DFT results

pyrochlore-type indium disilicate, Co dopant on an In site (Co_In), 1 in 8 by GGA-PBEsol → computed widest gap near the Fermi level 0.681 eV, computed gap between filled and empty levels 0.000 eV
BaCl6InLi in P312, No. 149, neutral interstitial O atom (O_i), 27-atom cell by WC → computed widest gap near the Fermi level 2.843 eV, computed gap between filled and empty levels 2.843 eV
FePO4 (iron phosphate) in C222_1, No. 20, Al dopant on a Fe site (Al_Fe), 1 in 4 by HSE (remark: not the ground state) → computed widest gap near the Fermi level 4.289 eV, computed gap between filled and empty levels 4.289 eV, net spin moment of the cell 15 μB, largest spin moment on one atom 4.051 μB
CsK2O8P2Yb in P-3m1, No. 164, N dopant on an O site (N_O) (site 1 of 2), 1 in 16 by r2SCANh (remark: 4f levels left out; 4f moments left out) → computed widest gap near the Fermi level 3.980 eV, computed gap between filled and empty levels 1.056 eV, net spin moment of the cell 1 μB, largest spin moment on one atom 0.574 μB
Cd7S6Se2Zn in P3m1, No. 156 by HSE → computed widest gap near the Fermi level 1.752 eV, computed gap between filled and empty levels 1.752 eV
Br4Cs3Rb in Cmmm, No. 65, Cl dopant on a Br site (Cl_Br) (next to 5 Cs and 1 Rb), 1 in 16 by vdW-DF2 → computed widest gap near the Fermi level 3.832 eV, computed gap between filled and empty levels 3.832 eV
Al2Ga5InP8 in Pm, No. 6, neutral Al antisite on the Ga site (Al_Ga) (site 1 of 5), 32-atom cell by M06-SX → computed widest gap near the Fermi level 2.178 eV, computed gap between filled and empty levels 2.178 eV
InGa4N5 in Imm2 by r2SCAN+D3(BJ)-ATM → computed widest gap near the Fermi level 1.396 eV, computed gap between filled and empty levels 1.396 eV; vs expt.: InGa4N5 (alloy, P63mc): band gap 2.58 eV (film, 51 nm, band-edge photoluminescence peak)
α-boron, S at a substitutional site (S_B) (7-fold site), 1 in 48 by HSE → computed widest gap near the Fermi level 1.629 eV, computed gap between filled and empty levels 0.000 eV; vs expt.: undoped B (phase not stated): band gap 1.55 eV (298 K)
GeO5Sr3 in I4/mcm, No. 140 by GGA-PBEsol → computed widest gap near the Fermi level 2.693 eV, computed gap between filled and empty levels 2.693 eV
AgGaSeTe in I2_12_12_1, No. 24, Zn dopant on a Ga site (Zn_Ga), 1 in 8 by r2SCAN+D3(BJ) → computed widest gap near the Fermi level 0.868 eV, computed gap between filled and empty levels 0.000 eV
Br6InSnV in P312, No. 149, Hg dopant on an In site (Hg_In), 1 in 6 by HSE → computed widest gap near the Fermi level 2.170 eV, net spin moment of the cell 11 μB, largest spin moment on one atom 2.436 μB
Y6RuI10 in P-1 by r2SCAN50 (remark: doubtful) → computed widest gap near the Fermi level 2.759 eV
zinc-blende InAs in F-43m, Sb substituting for In, 1 in 16 by mBJ → computed widest gap near the Fermi level 0.342 eV, computed gap between filled and empty levels 0.342 eV; vs expt.: undoped InAs (cubic, F-43m): band gap 0.36 eV (300 K)
AsBaCuS4 in I-4, No. 82, Se dopant on a S site (Se_S), 6.25% Se by DD-r2SCANH → computed widest gap near the Fermi level 2.307 eV, computed gap between filled and empty levels 2.307 eV
rock-salt nickel oxide by r2SCAN+rVV10 (remark: not the ground state) → computed widest gap near the Fermi level 0.846 eV, computed gap between filled and empty levels 0.846 eV; vs expt.: band gap 3.7 eV (rock salt)